rock-salt HfC [Fm-3m]
functional: vdW-DF3-opt2
lattice parameter a: 4.630 angstrom
experiment: a = 4.63 Å (fcc, pyrolytic deposit)

Mn3B4 [Immm]
functional: r²SCAN0
lattice parameter a: 3.032 angstrom
length of lattice vector b: 3.378 angstrom
unit cell dimension c: 13.327 angstrom
experiment: a = 2.96, b = 3.032, c = 12.86 Å (diffraction, on the paper's own axes)

ZrS3 [P21/m]
functional: rev-vdW-DF2
lattice parameter a: 5.133 angstrom
length of lattice vector b: 3.626 angstrom
unit cell dimension c: 8.993 angstrom
crystallographic angle β: 97.14 °
experiment: a = 5.12, b = 3.62, c = 8.98 Å (powder X-ray diffraction, on the paper's own axes)

C40 CrSi2 [P6222]
functional: r2SCAN
lattice parameter a: 4.362 angstrom
unit cell dimension c: 6.310 angstrom
experiment: a = 4.431 Å (C40 type, 298 K)

Tl3AsSe3 [R3m]
functional: MS2
lattice parameter a: 9.887 angstrom
unit cell dimension c: 7.117 angstrom
experiment: a = 9.87, c = 7.094 Å (single crystal, single-crystal X-ray diffraction)

Pr2Te4O11 [C2/c]
functional: PBE+D3
lattice parameter a: 12.742 angstrom
length of lattice vector b: 5.271 angstrom
unit cell dimension c: 16.367 angstrom
crystallographic angle β: 106.05 °

AlOCl [Pmmn]
functional: RPBE
remark: it relaxed far from the starting structure
lattice parameter a: 3.198 angstrom
length of lattice vector b: 3.697 angstrom
unit cell dimension c: 9.386 angstrom
experiment: a = 3.61, b = 3.62, c = 7.67 Å (diffraction, on the paper's own axes)

NiB [Cmcm]
functional: MS2
lattice parameter a: 2.934 angstrom
length of lattice vector b: 7.318 angstrom
unit cell dimension c: 2.937 angstrom
experiment: a = 2.925, b = 7.396, c = 2.966 Å (diffraction, on the paper's own axes)

α-Fe2O3 [R-3c]
functional: PBE0
lattice parameter a: 5.028 angstrom
unit cell dimension c: 13.746 angstrom
experiment: a = 5.035, c = 13.72 Å (corundum)

paratellurite (TeO2)
functional: PBEsol
lattice parameter a: 4.837 angstrom
unit cell dimension c: 7.470 angstrom
experiment: a = 4.812, c = 7.616 Å (diffraction)

beta-RuP4 [P-1]
functional: r²SCAN+D4
lattice parameter a: 4.716 angstrom
length of lattice vector b: 7.147 angstrom
unit cell dimension c: 7.523 angstrom
interaxial angle alpha: 111.09 °
crystallographic angle β: 90.37 °
γ: 100.52 °
experiment: a = 4.713 Å (diffraction, on the paper's own axes)

Dy4GaSbS9 [Aea2]
functional: vdW-DF3-opt2
lattice parameter a: 13.432 angstrom
length of lattice vector b: 13.720 angstrom
unit cell dimension c: 13.944 angstrom
experiment: a = 13.476, b = 13.81, c = 14.011 Å (293 K, diffraction, on the paper's own axes)

A15 V3Ga
functional: rVV10
lattice parameter a: 4.799 angstrom
experiment: a = 4.816 Å (A15)

B2 ScRh [Pm-3m]
functional: PBE+D3
lattice parameter a: 3.187 angstrom
experiment: a = 3.206 Å (CsCl type)

CsErZnTe3 [Cmcm]
functional: revPBE
lattice parameter a: 4.475 angstrom
length of lattice vector b: 17.818 angstrom
unit cell dimension c: 11.816 angstrom
experiment: a = 4.36, b = 16.706, c = 11.534 Å (153 K, diffraction, on the paper's own axes)

LaAu2Ge2 [I4/mmm]
functional: AM05
lattice parameter a: 4.413 angstrom
unit cell dimension c: 10.444 angstrom
experiment: a = 4.422, c = 10.45 Å (ThCr2Si2-type tetragonal, 300 K, powder XRD)